Calculated properties

Q: What does hybrid DFT (HSE06) give for orthorhombic MgSn2O5 in Cmcm?
A: The Young's modulus in HSE06 is 179 GPa, the shear modulus is 69 GPa, the bulk modulus is 156 GPa and the Debye temperature is 501.5 K.

Task: estimate the hybrid DFT (HSE06) result for orthorhombic Co2SiO4 in Imma.
Answer: Young's modulus in HSE06 218 GPa, shear modulus in HSE06 83 GPa, bulk modulus in HSE06 187 GPa and Young's modulus over density 43.1 GPa cm³/g
In the lab, Co2SiO4 (olivine, Pnma) shows a shear modulus of 62 GPa (single crystal, 298 K, Hill average of single-crystal constants, resonance). In the lab, Co2SiO4 (phase not stated) shows a bulk modulus of 148.2 GPa (300 K, adiabatic, isotropic average).

Q: What does hybrid DFT (HSE06) give for trigonal CoAs2O6 in P-31m?
A: The Young's modulus in HSE06 is 218 GPa, the shear modulus in HSE06 is 85 GPa, the bulk modulus in HSE06 is 167 GPa and the Young's modulus over density is 38.5 GPa cm³/g.

Task: estimate the hybrid DFT (HSE06) result for rhombohedral ScAsO3 in R3m.
Answer: Young's modulus in HSE06 89 GPa, shear modulus in HSE06 33 GPa, bulk modulus in HSE06 93 GPa and Young's modulus over density 23.1 GPa cm³/g

Q: What does hybrid DFT (HSE06) give for tetragonal ordered Ba0.5Sr0.5S in P4/mmm?
A: The Young's modulus in HSE06 is 72 GPa, the shear modulus is 29.1 GPa, the bulk modulus in HSE06 is 47 GPa and the polycrystalline Poisson's ratio is 0.243.

Task: estimate the hybrid DFT (HSE06) result for scheelite-type BaWO4 in I4_1/a.
Answer: Young's modulus in HSE06 67 GPa, shear modulus in HSE06 26 GPa and bulk modulus 58.9 GPa
When BaWO4 (I41/a) is measured, the bulk modulus is 57 GPa (scheelite, powder x-ray diffraction under pressure).

Task: estimate the hybrid DFT (HSE06) result for Ba13Nb14O42 in P-1.
Answer: Young's modulus in HSE06 265 GPa, shear modulus in HSE06 105 GPa and bulk modulus 190.4 GPa

Q: What does hybrid DFT (HSE06) give for Al2VO5 in Cmcm?
A: The Young's modulus in HSE06 is 253 GPa, the shear modulus is 98.2 GPa, the bulk modulus in HSE06 is 197 GPa and the polycrystalline Poisson's ratio is 0.287.

Q: What does hybrid DFT (HSE06) give for monoclinic Y2VO5 in C2/c?
A: The Young's modulus in HSE06 is 128 GPa, the shear modulus is 50.7 GPa and the bulk modulus in HSE06 is 90 GPa.

Q: What does hybrid DFT (HSE06) give for tetragonal In2GeSe in I-42d?
A: The Young's modulus in HSE06 is 58 GPa, the shear modulus in HSE06 is 23 GPa and the bulk modulus is 47.9 GPa.

Q: What does hybrid DFT (HSE06) give for MgAl2O4 spinel in Fd-3m?
A: The Young's modulus in HSE06 is 272 GPa, the shear modulus in HSE06 is 107 GPa and the bulk modulus is 202 GPa.
Measurements on it find a Young's modulus of 238 GPa (ceramic), a shear modulus of 108.2 GPa (300 K, isotropic average from single-crystal moduli) and a bulk modulus of 203.1 GPa (spinel, isotropic polycrystalline average).

Task: estimate the hybrid DFT (HSE06) result for cubic Ni4TiGeO8 in F-43m.
Answer: Young's modulus in HSE06 218 GPa, shear modulus in HSE06 83 GPa, bulk modulus in HSE06 200 GPa and acoustic impedance 41.91 MRayl

Q: What does hybrid DFT (HSE06) give for Zn3P2S8 in P-4n2?
A: The Young's modulus in HSE06 is 53 GPa, the shear modulus is 21 GPa, the bulk modulus is 37 GPa, the shear modulus of the softest plane and direction is 11.1 GPa and the share of the volume's shrinking that falls along the least compressible direction is 16.3 %.